Task: estimate the DFT (PBEsol) result for cubic BTO [Pm3̄m, cubic] (sheared by +2.25% between the [110] and [001] axes).
Answer: E(ε) − E(0) 2.404 meV/atom and σ_shear 2.841 GPa

Task: estimate the PW91 result for Al₈CuRh₂Ta [Cmmm, orthorhombic].
Answer: mean density of states in a window of roughly ±0.4 eV centred on E_F 0.406 states/eV per atom

Q: What does DFT (PBE) give for SnZnPt₂ [F4̄3m, cubic] (at p = 16 GPa)?
A: The mean atomic volume is 15.6 Å3/atom.

Task: estimate the DFT (PBEsol) result for orthorhombic chromium monoboride (uniaxially strained by +1% along [010]).
Answer: mean atomic volume 8.2 Å3/atom
In experiments on unstrained CrB (Cmcm), the volume is 8.55 Å³/atom (diffraction).

Task: estimate the r2SCAN meta-GGA result for SnTiCd₂O₆ [R3, rhombohedral] ((0001) plane strained biaxially by +1.6%, remaining dimensions unchanged).
Answer: half-trace of the in-plane stress tensor (compression negative) 6.536 GPa

Task: estimate the SevenNet-0 (machine-learned potential) result for antifluorite magnesium plumbide.
Answer: mean atomic volume 27.7 Å3/atom
In experiments on it, the volume is 26.62 Å³/atom (diffraction).

Task: estimate the DFT (PBEsol) result for ordered Si₀.₅Ge₀.₅ [Cm, monoclinic] ((010) plane strained biaxially by -3%, remaining dimensions unchanged).
Answer: half-trace of the in-plane stress tensor (compression negative) -6.934 GPa

Q: What does r2SCAN+rVV10 give for CoMgO₂ [P3m1, trigonal] (remark: not the ground state)?
A: The max. atomic spin moment m_s is 2.626 Bohr magnetons.

Q: What does PBE+D3(BJ) give for demicheleite-(Br) (bismuth sulfobromide) [Pnma, orthorhombic] (uniaxially strained by +2.25% along [010])?
A: The unit cell dimension a is 8.135 Å, the lattice constant b is 4.145 Å, the c-axis length is 9.584 Å, the mass per unit volume is 6.596 g cm⁻³, the avg. NN distance r_NN is 2.765 Å and the minimum first-shell distance around Bi is 2.623 Å.
When BiSBr (Pnma) is measured, a = 8.02, b = 4.01, c = 9.7 Å (diffraction, on the paper's own axes). When unstrained BiSBr (Pnma) is measured, the density is 6.83 g/cm³ (298 K, X-ray).

Task: estimate the DFT (PBE) result for Ni₂Pd₅Co₃ [P3m1, trigonal] (at p = 5 GPa).
Answer: unit cell dimension a 2.663 Å, c-axis length 21.18 Å, mass per unit volume 10.55 g cm⁻³, avg. NN distance r_NN 2.536 Å, minimum first-shell distance around Pd 2.584 Å and first-shell Pd bond distance (max.) 2.825 Å

Q: What does r2SCAN meta-GGA give for Li₅PS₄Cl₂ [Amm2, orthorhombic] (+1% biaxial strain parallel to (001)) (remark: doubtful)?
A: The hole effective mass (harmonic mean over directions) is 1.601 m_0.

Task: estimate the PET-OMat-S (machine-learned potential) result for HfCoNi2Si4 [Pm].
Answer: mean atomic volume 13.2 Å3/atom